Simulation summary

When the (110) surface of LaAgZn2 [Fm-3m] (9.7 Å film) is calculated with DFT-HSE06, the D(E) averaged from about 0.2 eV below to about 0.2 eV above E_F is 0.648 states/eV per atom.

When cubic Cs2AgFeCl6 is calculated with AM05 (remark: not the ground state; doubtful: the gap is so narrow that the bands may be crossed or inverted), the computed band gap is 0.02 eV. Experimentally, it has a band gap of 1.6 eV (cubic double perovskite, UV-Vis diffuse reflectance).

We ran WC on the (11-20) surface plane of Ti2CuAl4 [R3m] (4.2 Å thin film) (remark: doubtful: the cells may differ in a second way, such as a distortion that only some of them made, so their differences needn't come from the stated change) and found that its D(E) averaged from about 0.2 eV below to about 0.2 eV above E_F is 1.002 states/eV per atom.

We ran HSE12 on tetragonal BaO2 [I4/mmm] and found that its computed direct band gap is 4.280 eV.

We ran DFT-HSE06 on the neutral Fr vacancy (next to 4 F and 2 H) in Fr5HF4 [I4/m] (30-atom supercell) and found that its computed maximum gap around the Fermi energy is 3.406 eV, its computed electronic gap between occupied and empty levels is 0.353 eV, its net spin magnetization integrated over the cell is 1 μ_B and its largest on-site spin moment is 0.408 μ_B.

When the (010) surface plane of ordered Sn0.25Si0.25Ge0.5 [Imm2] (13.6 Å layer with hydrogen surface passivation) is calculated with TASK, the E_vac − E_CBM is 3.71 eV.

When Cr3Ge [Pm-3n] is calculated with SevenNet-l3i5 (machine-learned potential), the formation energy from the elements is -0.20 eV per atom.

We ran DFT-PBEsol on MoRh2 [P21/m] and found that its computed band gap is 0.00 eV. When MoRh2 (ε, hexagonal, P63/mmc) is measured, the band gap is 0 eV (a metal, no gap).